Calculated properties

BaFI (P4/nmm), using the BaFBr cell parameters
functional: DFT (PBEsol)
remark: without LO-TO splitting
highest Γ-point phonon frequency: 277 cm^-1

Zr₂MoAu (P4/mmm)
functional: DFT (PBEsol)
remark: without LO-TO splitting
highest Γ-point phonon frequency: 235 cm^-1

Pb₃ZnSe₃Te (Pmm2)
functional: DFT (PBEsol)
remark: without LO-TO splitting
highest Γ-point phonon frequency: 187 cm^-1

CsNaMgCdBi₂ (Pmm2)
functional: MACE-MPA-0 (machine-learned potential)
remark: without LO-TO splitting
highest Γ-point phonon frequency: 185 cm^-1

CrCu₇ (Fm3̄m)
functional: HISS
remark: without LO-TO splitting
highest Γ-point phonon frequency: 272 cm^-1

C₆H₅ClN₂ (P1̄), P = 2 GPa
functional: r2SCAN+D3(BJ)
remark: without LO-TO splitting
highest Γ-point phonon frequency: 3260 cm^-1

Ba₂N₆IBr (Pm)
functional: PET-MAD-S 1.6 (machine-learned potential)
remark: without LO-TO splitting
highest Γ-point phonon frequency: 2126 cm^-1

CaIn₃ (Pm3̄m)
functional: WC
remark: without LO-TO splitting
highest Γ-point phonon frequency: 182 cm^-1

ScTl₃C₃ (P6₃/mmc)
functional: r2SCAN meta-GGA
remark: without LO-TO splitting
highest Γ-point phonon frequency: 522 cm^-1

BaMgCu (P4/nmm)
functional: DFT (PBEsol)
remark: without LO-TO splitting
highest Γ-point phonon frequency: 260 cm^-1

Na₂ReF₆ (P3̄m1)
functional: SevenNet-0+D3(BJ) (machine-learned potential)
remark: without LO-TO splitting
highest Γ-point phonon frequency: 630 cm^-1

Cd₄MgS₄Te (Imm2)
functional: PET-OMAD-S (machine-learned potential)
remark: without LO-TO splitting
highest Γ-point phonon frequency: 336 cm^-1

Ni₂Co₇ (Immm)
functional: EAM (force field)
remark: without LO-TO splitting
highest Γ-point phonon frequency: 312 cm^-1

NbWMoCo₅ (Amm2)
functional: PET-OMat-S (machine-learned potential)
remark: without LO-TO splitting
highest Γ-point phonon frequency: 271 cm^-1

CrAu₃ (Pm3̄m)
functional: DFT (PBEsol)
remark: without LO-TO splitting
highest Γ-point phonon frequency: 185 cm^-1

Mo₄TiSSe₉ (P3m1)
functional: rVV10
remark: without LO-TO splitting
highest Γ-point phonon frequency: 374 cm^-1

TiGa7 (Fm-3m)
functional: SevenNet-l3i5 (machine-learned potential)
remark: without LO-TO splitting
highest Γ-point phonon frequency: 191 cm^-1

Ga2PAs (P-4m2)
functional: CHGNet 0.3.0 (machine-learned potential)
remark: without LO-TO splitting
highest Γ-point phonon frequency: 226 cm^-1

Mn₂InGa (P4/mmm)
functional: SevenNet-l3i5 (machine-learned potential)
remark: without LO-TO splitting
highest Γ-point phonon frequency: 200 cm^-1

Ga₃AlAs₃Sb (R3m)
functional: PET-OMat-S+D3(BJ) (machine-learned potential)
remark: without LO-TO splitting
highest Γ-point phonon frequency: 342 cm^-1

KScTe₂ (R3̄m)
functional: DFT-LDA
remark: without LO-TO splitting
highest Γ-point phonon frequency: 243 cm^-1

Ga₄Al₄TeSe₇ (P3m1)
functional: PET-MAD-S 1.6+D3(BJ) (machine-learned potential)
remark: without LO-TO splitting
highest Γ-point phonon frequency: 441 cm^-1

KNi₂Te₂ (I4/mmm)
functional: DFT-LDA
remark: without LO-TO splitting
highest Γ-point phonon frequency: 227 cm^-1

NiAl3 (Pmmm)
functional: PET-OMAD-S (machine-learned potential)
remark: without LO-TO splitting
highest Γ-point phonon frequency: 411 cm^-1

TaVGe (P6̄2m)
functional: PET-OMat-S (machine-learned potential)
remark: without LO-TO splitting
highest Γ-point phonon frequency: 342 cm^-1

Ga₇As₄Sb₃ (R3)
functional: DFT (PBEsol)
remark: without LO-TO splitting
highest Γ-point phonon frequency: 254 cm^-1

ScMnSnN (P6̄m2)
functional: MACE-MPA-0 (machine-learned potential)
remark: without LO-TO splitting
highest Γ-point phonon frequency: 401 cm^-1

ferrocene (C₁₀H₁₀Fe) (P2₁/c), P = 2 GPa
functional: r2SCAN+D3(BJ)
remark: without LO-TO splitting
highest Γ-point phonon frequency: 3278 cm^-1
experiment: C10H10Fe (P21/c) at ambient pressure: highest zone-centre phonon = 3101 cm⁻¹ (single crystal, 295 K, ATR-FTIR)

Cd₂SnSTeSe (Cmcm)
functional: PET-OMat-S (machine-learned potential)
remark: without LO-TO splitting
highest Γ-point phonon frequency: 171 cm^-1

LaNbP₂ (R3̄m)
functional: DFT (PBEsol)
remark: without LO-TO splitting
highest Γ-point phonon frequency: 345 cm^-1

Mg2Cd3S4Se (I-4m2)
functional: r2SCAN meta-GGA
remark: without LO-TO splitting
highest Γ-point phonon frequency: 364 cm^-1

InGa7Te3Se5 (P3m1)
functional: PET-OMat-S+D3(BJ) (machine-learned potential)
remark: without LO-TO splitting
highest Γ-point phonon frequency: 287 cm^-1